Crystal & Space group & Case & Method & Remark & Result & lab value \\
\hline
orthorhombic Rb$_{2}$Se$_{3}$ & Cmc2$_{1}$, No. 36 & (110) facet, d$_{slab}$ = 6.2 Å & PBEsol & - & surface energy per unit area 0.18 J/m² & - \\
tetragonal ordered W$_{0.5}$Mo$_{0.5}$O$_{3}$ & P4mm, No. 99 & - & r²SCAN & - & calculated widest gap in the density of states around E$_{F}$ 0.424 eV; calculated energy of the lowest unoccupied state relative to the highest occupied state 0.424 eV & - \\
brizziite (sodium antimonate) & - & - & r²SCAN & - & cell volume per atom 12.9 Å3/atom & volume = 12.92 Å³/atom (diffraction) \\
tetragonal RuCuAl$_{2}$ & P4/mmm, No. 123 & (110) facet, d$_{slab}$ = 8.6 Å & LDA & doubtful: it includes the strain energy of another functional's geometry & surface energy per unit area 2.13 J/m² & - \\
face-centered cubic silver & - & (111) facet, d$_{slab}$ = 16.4 Å & r²SCAN+SOC & - & work function Φ 4.35 eV & work function = 4.5 eV (single crystal, (111) face, 298 K, UPS secondary electron cutoff) \\
orthorhombic ordered In$_{0.5}$Ga$_{0.5}$P$_{0.75}$As$_{0.25}$ & Amm2, No. 38 & - & WC & - & directionally averaged hole effective mass (harmonic mean) 0.116 m_0 & - \\
Zr$_{2}$TiSnS$_{5}$Se$_{3}$ & - & 2D sheet & PBEsol & - & formation enthalpy -1.09 eV atom⁻¹ & - \\
HfSi3O8 & C2 & - & PBEsol & doubtful & cell volume per atom 17.9 Å3/atom & - \\
InSbTe$_{3}$ & - & neutral vacant Te site (VTe) (next to 2 In and 1 Sb) in a sheet, 20-atom supercell & PBE & doubtful & work function Φ 4.56 eV & - \\
HfTaZr2Ti4Si8 & Cm & - & revTPSS & doubtful: it includes the strain energy of another functional's geometry & formation enthalpy -0.89 eV atom⁻¹ & - \\
rhombohedral ordered AlP$_{0.5}$As$_{0.5}$ & R3m, No. 160 & neutral antisite P on the As sublattice (PAs), in-plane biaxial strain of +4.5%, (0001) orientation (pseudocubic {111}), 28-atom simulation cell & PBE0@PBE & - & calculated widest gap in the density of states around E$_{F}$ 2.538 eV; calculated energy of the lowest unoccupied state relative to the highest occupied state 2.538 eV & - \\
Ba4ZrSnHf2O12 & I4/mmm & - & WC & - & calculated E$_{g}$ 3.66 eV & - \\